Computed values

1. Pt2Rh (space group P-3m1, trigonal), under biaxial strain of +1.5% in the (0001) plane: PBE V/N 15.4 Å^3/atom
2. MgZn3O4 (space group I-42m), +0.75% biaxial strain in the (001) plane: PBE V/N 12.4 Å^3/atom
3. InMo3Te3 (space group P63/m, hexagonal): PET-OMAD-S (machine-learned potential) V/N 24.7 Å^3/atom
4. N5V4Zr (space group Immm, orthorhombic), -1.2% [100] uniaxial strain: MACE-MPA-0 (machine-learned potential) V/N 9.4 Å^3/atom
5. MoSi6W2 (space group C222, orthorhombic), under biaxial strain of +2% in the (001) plane: CHGNet 0.3.0 (machine-learned potential) V/N 13.8 Å^3/atom
6. wurtzite ClCu, -1% [1-100] uniaxial strain: PW91 V/N 19.9 Å^3/atom [measured: unstrained ClCu (P63mc): volume = 21.25 Å³/atom (diffraction)]
7. N2SrTi (space group P4/nmm, tetragonal): PBEsol V/N 14.2 Å^3/atom
8. As3Ga5InP3 (space group Pm, monoclinic), +1% [001] uniaxial strain: PBEsol V/N 22.3 Å^3/atom